Computed values

crystal, space group, case, functional, remark, volume per atom [Å3/atom], measured
WC-type molybdenum phosphide, -, -, PBE, -, 14.7, volume = 14.35 Å³/atom (diffraction)
TaHfC2, No. 123, -, r2SCAN, -, 11.7, -
GaAl2P2As, I-4m2, -, PET-MAD-S 1.6 (machine-learned potential), -, 21.2, -
L10 PdAu, -, -, PET-OMAD-S (machine-learned potential), -, 15.7, -
diamond cubic Si, Fd-3m, at 4 GPa, PBEsol, -, 19.3, Si (Fd-3m) at ambient pressure: volume = 20.02 Å³/atom (diffraction)
L21 ScCu2Ga, -, -, PBEsol, -, 14.2, volume = 14.59 Å³/atom (diffraction)
PbHCl, No. 129, -, PET-OMAD-S (machine-learned potential), -, 18.6, -
ordered Mg0.5Hg0.5S, No. 115, ε_biax = -2% in the (001) plane, PBEsol, -, 23.7, -
zinc-blende cadmium sulfide, No. 216, -, PET-MAD-S 1.6 (machine-learned potential), -, 25.4, volume = 24.81 Å³/atom (diffraction)
vanadium monoselenide (VSe), No. 194, -, PBEsol, not the ground state, 16.6, volume = 16.59 Å³/atom (diffraction)
lithium oxide (Li2O), No. 225, at p = 6 GPa, PET-MAD-S 1.6 (machine-learned potential), -, 7.5, Li2O (Fm-3m) at ambient pressure: volume = 8.26 Å³/atom (diffraction)
TiCuAl4, No. 139, -, EAM (force field), -, 20.0, -
orthorhombic molybdenum monoboride, -, -, r2SCAN, -, 10.3, MoB (I41/amd): volume = 10.23 Å³/atom (diffraction)
molybdenum (Mo), -, at p = 7.5 GPa, r2SCAN, -, 15.2, Mo (Im-3m) at ambient pressure: volume = 15.57 Å³/atom (diffraction)
Au2CuAl, No. 119, -, SevenNet-l3i5 (machine-learned potential), -, 15.8, -
ordered Ge0.25Si0.75, No. 115, -, r2SCAN, -, 20.7, -